crystal, symmetry, case, theory, remark, result, measured
CrNbF6, I4/mmm, -, r²SCAN+U, -, cell volume per atom 17.2 Å^3/atom, "volume 16.22 Å³/atom (293 K, diffraction)"
RbMn₂AsPo, "Cmcm, #63", -, a test of r²SCAN's magnetic order (no splitting calculated), -, average altermagnetic spin splitting (HSE06) 0.000 eV, -
NaLiGeS₃, "Cm, #8", -, r²SCAN+rVV10, -, net magnetic moment μ 0.00 Bohr magnetons per atom, -
KAuTe, Cmcm, -, r2SCAN, -, cell volume per atom 35.5 Å^3/atom, KAuTe (P63/mmc): volume 30.36 Å³/atom (diffraction)
CsCo₂As₂, "I4/mmm, #139", compare: mixture, PBE, -, equilibrium volume V_0 (GGA-PBE) 21.99 Å^3/atom; ΔE_f (PBE) -0.390 eV/atom, -
manganic fluoride, "Pm3̄m, #221", -, PBE, -, ρ_calc 3.22 g/cm3; decomposition energy ΔE_d (compound minus competing phases) -83 meV per atom; cohesive energy 4.29 eV/atom; D(E_F) 0.14 per eV per atom, "MnF3 (C2/c): cohesive energy 4.12 eV per atom (heats of formation); MnF3 (triclinic, distorted rhombohedral, P-1): density 3.66 g/cm³ (powder, X-ray diffraction)"
Co6IrPd, Fm-3m, -, PBE, -, cell volume per atom 12.1 Å^3/atom, -
CsVOF₃, "P4bm, #100", -, r²SCAN+rVV10, -, calculated smallest valence-to-conduction band separation at the same k-point 2.16 eV, -
Ra5SbSe4, C2/m, -, r2SCAN, -, net magnetic moment μ 0.00 Bohr magnetons per atom, -
MoBr2Cl, Pmmn, -, r²SCAN+rVV10, -, cell volume per atom 27.4 Å^3/atom, -
Rb₃CdF₅, "P4/mmm, #123", start: r²SCAN, G0W0@r²SCAN, -, lowest direct r2SCAN+G0W0 bandgap 8.58 eV; difference between the direct and fundamental band gaps (G0W0 from r2SCAN) 1.01 eV, -
TiCrB, "P6̄2m, #189", -, r2SCAN, -, cell volume per atom 11.1 Å^3/atom, -
12R-Rb2LiFeF6, R-3m, -, r²SCAN+U, the magnetic order is undecided, net magnetic moment μ 0.00 Bohr magnetons per atom, -
Cu₂(PO₄)Cl, "P2₁/c, #14", -, r2SCAN, -, ρ_calc 3.97 g/cm3; decomposition energy ΔE_d (compound minus competing phases) 115 meV per atom; cohesive energy 4.36 eV/atom, -
Rb₂InH₂(BH₄), "P2₁/m, #11", -, a fit to the RPA's screening (on r²SCAN's bands), -, inverse screening length μ 1.04 Å⁻¹, -
BaV2H6, Fd-3m, -, r2SCAN, -, net magnetic moment μ 0.00 Bohr magnetons per atom, -
thorium monotelluride, "P6₃/mmc, #194", -, r2SCAN, -, ρ_calc 9.43 g/cm3; cohesive energy 5.27 eV/atom; D(E_F) 0.88 per eV per atom, "ThTe (CsCl type, Pm-3m): density 10.63 g/cm³ (X-ray density)"
NaClO₂, "C2/c, #15", -, PBE, -, ρ_calc 2.30 g/cm3; decomposition energy ΔE_d (compound minus competing phases) 280 meV per atom; cohesive energy 2.83 eV/atom, density 2.468 g/cm³
CaVO₂, "R3̄m, #166", -, r2SCAN, -, ρ_calc 4.46 g/cm3; decomposition energy ΔE_d (compound minus competing phases) 27 meV per atom; cohesive energy 5.83 eV/atom, -
cryolite-type sodium hexafluoronickelate(III), -, -, r²SCAN+U, -, cell volume per atom 11.9 Å^3/atom, volume 12.11 Å³/atom (diffraction)
YRhGe₂, "Immm, #71", -, r2SCAN, -, K_0 122 GPa; G 54 GPa; modulus of elasticity 142 GPa, -
CsIrSn₄, "I4/mcm, #140", -, r2SCAN, -, formation enthalpy -0.24 eV/atom, -
chromium dichloride, "Pnnm, #58", -, PBE, -, largest site-resolved magnetic moment 3.31 μ_B; J_s 0.00 T; energy of the lowest non-ferromagnetic order relative to the ferromagnetic state -25 meV per magnetic atom, "ordered moment 3.86 μB (distorted rutile, for Cr)"
Tl₂AgGaF₆, "R3̄, #148", -, r²SCAN+rVV10, -, formation enthalpy -2.25 eV/atom, -
ZrCrP, "Pnma, #62", -, r2SCAN, -, formation enthalpy -1.02 eV/atom, -
Cu₃FeSnS₅, "Cm, #8", -, HSE06, -, calculated smallest valence-to-conduction band separation at the same k-point 0.71 eV, -
CaLa₂SnO₆, "P2₁/c, #14", -, PBE, -, ρ_calc 6.03 g/cm3; decomposition energy ΔE_d (compound minus competing phases) 10 meV per atom; cohesive energy 6.06 eV/atom, -
Sc₃CoAl₃Si₂, "P6̄2m, #189", -, r2SCAN, -, formation enthalpy -0.74 eV/atom, -
Mg₅Po₃Te₂, "Cmc2₁, #36", -, HSE06, -, calculated E_g 2.38 eV, -
Hf₂Ti₃Ni₂Os₃, "Pmma, #51", -, r2SCAN, -, cell volume per atom 15.2 Å^3/atom, -
LiVBO₄, "Cmcm, #63", -, r²SCAN+U, -, formation enthalpy -2.51 eV/atom, -
Rb2Mn3S4, Ibam, -, PBE, -, net magnetic moment μ 1.67 Bohr magnetons per atom, -